According to BEEF-vdW, CuCa<sub>2</sub>O<sub>3</sub> [Immm] has an average volume per atom of 13.0 A^3/atom. Experimentally, it has a volume of 12.56 Å³/atom (diffraction).

At the HSE06+D3 level, AsSeI [P21/c] shows an average volume per atom of 27.7 A^3/atom. As measured, it has a volume of 30.09 Å³/atom (diffraction).

At the PBEsol level, orthorhombic PtGe shows an average volume per atom of 16.2 A^3/atom. When it is measured, the volume is 16.14 Å³/atom (diffraction).

At the revTPSS level, AlI<sub>3</sub> [P2<sub>1</sub>/c] (remark: it relaxed far from the starting structure) shows an average volume per atom of 67.0 A^3/atom. Measurements on it find a volume of 41.17 Å³/atom (diffraction).

At the PBEsol level, TiFe<sub>2</sub>O<sub>4</sub> [Imma] shows an average volume per atom of 10.3 A^3/atom. In experiments on TiFe2O4 (Fd-3m), the volume is 11.14 Å³/atom (diffraction).

At the r2SCAN+rVV10 level, Laves phase CsBi2 [Fd-3m] shows an average volume per atom of 37.9 A^3/atom.

At the vdW-DF3-opt2 level, Ga2Sn2S5 [Pna21] shows an average volume per atom of 23.4 A^3/atom. Experiment gives it a volume of 23.33 Å³/atom (diffraction).

According to r2SCAN+D4, Magnéli phase W<sub>10</sub>O<sub>29</sub> has an average volume per atom of 13.8 A^3/atom. Experimentally, it has a volume of 13.67 Å³/atom (diffraction).

At the revTPSS level, TiBr<sub>2</sub> [P-3m1] (remark: it relaxed far from the starting structure) shows an average volume per atom of 32.6 A^3/atom.

According to HSE06, rock-salt NbC [Fm-3m] has an average volume per atom of 11.0 A^3/atom. Experimentally, NbC (Fm-3m) has a volume of 11.16 Å³/atom (diffraction).

At the r2SCAN+D3 level, FeCr2O4 [Fd-3m] (remark: D3 may have made this false) shows an average volume per atom of 10.3 A^3/atom. Measurements on it find a volume of 10.50 Å³/atom (diffraction).

According to PBEsol, Cd12Ge17B8O58 [P-4] has an average volume per atom of 11.1 A^3/atom. When Cd12Ge17B8O58 (P-4) is measured, the volume is 11.02 Å³/atom (293 K, diffraction).

According to LAK, monoclinic HfO<sub>2</sub> has an average volume per atom of 11.8 A^3/atom. When it is measured, the volume is 11.53 Å³/atom (diffraction).

At the optB86b-vdW level, alpha-MoMnO<sub>4</sub> shows an average volume per atom of 14.0 A^3/atom. Experimentally, it has a volume of 14.23 Å³/atom (diffraction).

At the r2SCANh level, ottemannite Sn<sub>2</sub>S<sub>3</sub> shows an average volume per atom of 24.9 A^3/atom. In the lab, it shows a volume of 23.34 Å³/atom (diffraction).

According to r2SCAN0, sulvanite VCu<sub>3</sub>S<sub>4</sub> has an average volume per atom of 19.9 A^3/atom. In experiments on VCu3S4 (P-43m), the volume is 19.59 Å³/atom (diffraction).